First-principles data

revPBE predicts that trigonal Ga3AlN4 in P3m1, trigonal has a volume per atom of 12.0 Å^3/atom.
PBEsol predicts that tetragonal AgCu2Al3 in P4/mmm, tetragonal has a volume per atom of 14.1 Å^3/atom.
PBE+U gives orthorhombic LiNiGe2O6 in C222, orthorhombic a volume per atom of 15.6 Å^3/atom.
GFN1-xTB (tight binding) predicts that trigonal HfV5CN5 in P3m1, trigonal (-1.2% biaxial strain in the (0001) plane) (remark: doubtful: it relaxed to a cell whose proportions differ from the given one's by over 8%) has a volume per atom of 8.7 Å^3/atom.
GFN1-xTB (tight binding) predicts that tetragonal Ga2AlAs3 in I-4m2, tetragonal has a volume per atom of 23.2 Å^3/atom.
PBEsol predicts that CaF2-type cobalt disilicide (at 2 GPa) has a volume per atom of 12.5 Å^3/atom. Experiment gives CoSi2 (Fm-3m) at ambient pressure a volume of 12.87 Å³/atom (diffraction).
MS2 gives BaTiO3 in Amm2 (at 9 GPa) (remark: doubtful) a volume per atom of 12.2 Å^3/atom. Experimentally, BaTiO3 (Amm2) at ambient pressure has a volume of 12.85 Å³/atom (diffraction).
PET-OMat-S (machine-learned potential) gives trigonal TaZrCN in P3m1, trigonal (-1.2% uniaxial strain along [1-100]) a volume per atom of 12.0 Å^3/atom.